First-principles data

Within PBE+D3(BJ), BiSbTe$_3$ (P2/m) is found to have a lattice constant a of 7.502 Å, a lattice constant b of 4.320 Å, a lattice constant c of 10.46 Å, a density of 7.190 g/cm³, a mean distance to the nearest neighbour of 3.048 Å and a β of the conventional cell of 103.4 °.
Within PBE+D3(BJ), ZrPCl (P3m1) is found to have a lattice constant a of 3.662 Å, a lattice constant c of 5.921 Å, a density of 3.807 g/cm³, a mean distance to the nearest neighbour of 2.575 Å and a mean spacing of the layers of 5.921 Å.
Within r²SCAN+D3(BJ), TaSnS$_4$ (P2/m) is found to have a lattice constant a of 5.777 Å, a lattice constant b of 3.530 Å, a lattice constant c of 6.451 Å, a density of 5.401 g/cm³, a mean distance to the nearest neighbour of 2.484 Å and a β of the conventional cell of 90.93 °.
Within DFT (PBEsol), ordered Ge$_{0.25}$Si$_{0.75}$ (Pmm2) is found to have a lattice constant a of 3.884 Å, a lattice constant b of 11.65 Å and a lattice constant c of 5.477 Å.
CoNiAl$_2$ (P4/mmm) was studied in DFT (PBE), where its lattice constant a equals 2.892 Å, its lattice constant c equals 5.689 Å, its density equals 5.987 g/cm³, its mean distance to the nearest neighbour equals 2.484 Å and its shortest distance between two atoms equals 2.476 Å.
Within DFT (r2SCAN), B$_{23}$SiAs$_4$ (Cm) is found to have a lattice constant a of 10.77 Å, a lattice constant b of 6.154 Å and a lattice constant c of 8.793 Å.
Within DFT (PBE), MnCoSb$_4$ (P2/m) is found to have a lattice constant a of 5.734 Å, a lattice constant b of 3.397 Å, a lattice constant c of 6.564 Å, a density of 7.804 g/cm³, a mean distance to the nearest neighbour of 2.571 Å and a β of the conventional cell of 90.03 °.
Ni$_{Co}$ in cobalt monophosphide (CoP) (Pnma) (1 in 16) was studied in DFT (PBEsol), where its lattice constant a equals 5.012 Å, its lattice constant b equals 3.235 Å, its lattice constant c equals 5.481 Å, its mean distance from the doped site to its 10 nearest neighbours equals 2.429 Å and its change in volume per atom equals 0.427 %.
Zn substituting for In in InAlO3 (R32) (1 in 8) was studied in DFT (PBEsol), where its lattice constant a equals 5.170 Å, its lattice constant c equals 13.56 Å, its mean distance from the doped site to its 6 nearest neighbours equals 2.165 Å and its change in volume per atom equals -1.166 %.
Within DFT (PBE), Mn3IrN (R-3m) (remark: not the ground state) is found to have a lattice constant a of 5.517 Å, a lattice constant c of 6.760 Å, a density of 10.37 g/cm³, a mean distance to the nearest neighbour of 2.112 Å and a mean distance from Ir to its 12 nearest neighbours of 2.759 Å.
Ti$_4$NbN$_5$ (C2/m) was studied in DFT (PBE), where its lattice constant a equals 10.06 Å, its lattice constant b equals 3.026 Å and its lattice constant c equals 7.436 Å.
Within DFT (PBE), Sb$_{Te}$ in a sheet of gallium monotelluride (GaTe) (1 in 18) is found to have a lattice constant a of 4.151 Å, a height between the outermost atoms of 5.073 Å, a mean distance from the doped site to its 3 nearest neighbours of 2.638 Å and a change in area per atom of 1.013 %.
Measurements on SnO (P4/nmm) find a = 3.796 Å (litharge type (B10)) and a density of 6.45 g/cm³ (tP4). Within PBE+D3(BJ), tetragonal tin(II) oxide is found to have a lattice constant a of 3.822 Å, a lattice constant c of 4.739 Å, a density of 6.462 g/cm³, a mean distance to the nearest neighbour of 2.235 Å and a mean spacing of the layers of 4.739 Å.
Within DFT (PBEsol), Al$_4$N$_3$P (Amm2) is found to have a lattice constant a of 3.262 Å, a lattice constant b of 6.651 Å and a lattice constant c of 9.311 Å.
Rb3AuO2 (R-3c) was studied in DFT (PBE), where its lattice constant a equals 8.343 Å and its lattice constant c equals 15.71 Å.
Within DFT (PBE), NbMoCN (P3m1) is found to have a lattice constant a of 2.934 Å, a lattice constant c of 5.784 Å, a density of 8.273 g/cm³, a mean distance to the nearest neighbour of 2.207 Å and a shortest distance between two atoms of 2.182 Å.
Within DFT (PBE), Sb$_{Pb}$ in clausthalite (lead monoselenide) (1 in 16) is found to have a lattice constant a of 6.199 Å, a mean distance from the doped site to its 6 nearest neighbours of 2.996 Å and a change in volume per atom of -0.464 %.
Co$_{Ni}$ in NiCuAl$_3$ (P3m1) (1 in 6) was studied in DFT (PBE), where its lattice constant a equals 4.105 Å, its lattice constant c equals 4.922 Å, its mean distance from the doped site to its 11 nearest neighbours equals 2.555 Å and its change in volume per atom equals -0.180 %.
NbWS$_2$Se$_2$ (P$\bar{6}$m2) was studied in PBE+D3(BJ), where its lattice constant a equals 3.272 Å and its lattice constant c equals 12.39 Å.
Within DFT (PBEsol), an isolated sheet of ordered GaTe$_{0.5}$Se$_{0.25}$S$_{0.25}$ is found to have a lattice constant a of 3.872 Å, a lattice constant b of 6.657 Å and a height between the outermost atoms of 5.181 Å.
Within DFT (r2SCAN), Mn$_{Fe}$ in a sheet of H$_2$FeO$_2$ (1 in 7) (remark: doubtful: the cells may differ in a second way, such as a distortion that only some of them made, so their differences needn't come from the stated change) is found to have a lattice constant a of 3.092 Å, a height between the outermost atoms of 4.951 Å, a mean distance from the doped site to its 6 nearest neighbours of 2.162 Å and a change in area per atom of -8.266 %.
Within DFT (r2SCAN), ordered Zn$_{0.5}$Cd$_{0.5}$S$_{0.5}$Se$_{0.25}$Te$_{0.25}$ (Pm) is found to have a lattice constant a of 6.842 Å, a lattice constant b of 4.112 Å, a lattice constant c of 7.218 Å, a density of 5.122 g/cm³, a mean distance to the nearest neighbour of 2.459 Å and a mean distance from Cd to its 4 nearest neighbours of 2.641 Å.
Experiment gives TiSe2 (P-3m1) a = 3.53, c = 6 Å (CdI2 type) and a density of 5.26 g/cm³ (hexagonal). Within rev-vdW-DF2, 1T-TiSe2 (P-3m1) is found to have a lattice constant a of 3.522 Å, a lattice constant c of 6.015 Å, a density of 5.288 g/cm³, a mean distance to the nearest neighbour of 2.554 Å and a mean spacing of the layers of 6.014 Å.
In$_2$AgSn (P4/mmm) was studied in DFT (PBE), where its lattice constant a equals 3.331 Å, its lattice constant c equals 8.815 Å, its density equals 7.745 g/cm³, its mean distance to the nearest neighbour equals 3.123 Å and its shortest distance between two atoms equals 3.054 Å.
ordered Mg$_{0.5}$Zn$_{0.5}$O (P3m1) (under -4.5% of biaxial strain in the (0001) plane) was studied in DFT (PBEsol), where its lattice constant a equals 3.120 Å and its lattice constant c equals 5.362 Å.
Within DFT (r2SCAN), GaAl$_2$PAs$_2$ (Cm) is found to have a lattice constant a of 13.14 Å, a lattice constant b of 3.967 Å, a lattice constant c of 5.601 Å and a β of the conventional cell of 115.2 °.
Within DFT (PBE), Ge$_{As}$ in Ga$_3$AsSb$_2$ (P3m1) (1 in 4) is found to have a lattice constant a of 4.285 Å, a lattice constant c of 10.54 Å, a mean distance from the doped site to its 4 nearest neighbours of 2.510 Å and a change in volume per atom of -0.128 %.
Experiment gives unstrained Ti2CSn (P63/mmc) a = 3.163, c = 13.675 Å. Ti$_2$CSn MAX phase (under +1.6% of biaxial strain in the (0001) plane (on the ordered crystal's own axes)) was studied in DFT (PBEsol), where its lattice constant a equals 3.190 Å and its lattice constant c equals 13.52 Å.
Within DFT (r2SCAN), PbSb$_2$O$_3$S$_3$ (Cm) is found to have a lattice constant a of 5.887 Å, a lattice constant b of 9.908 Å and a lattice constant c of 5.886 Å.
Experiment gives MoB2 (P6/mmm) a = 3.05 Å (AlB2 (C32) type, boron-deficient, near 70 at.% B, X-ray diffraction) and a density of 7.78 g/cm³ (AlB2 type, X-ray density). Within DFT (r2SCAN), alpha-MoB2 (P6/mmm) is found to have a lattice constant a of 3.024 Å, a lattice constant c of 3.314 Å, a density of 7.435 g/cm³, a mean distance to the nearest neighbour of 1.967 Å and a shortest distance between two atoms of 1.746 Å.
Within DFT (PBEsol), Ge substituting for Si in ZnSiN2 (R3m) (1 in 7) is found to have a lattice constant a of 3.076 Å, a lattice constant c of 15.53 Å, a mean distance from the doped site to its nearest neighbour of 1.762 Å and a change in volume per atom of 1.371 %.
Within DFT (PBE), Al$_{Si}$ (next to 2 Ge, 2 Ir and 4 Pt) in IrPtGeSi (Pm) (12.5% Al) is found to have a lattice constant a of 5.577 Å, a lattice constant b of 3.609 Å, a lattice constant c of 6.215 Å, a mean distance from the doped site to its 8 nearest neighbours of 2.657 Å and a change in volume per atom of 0.324 %.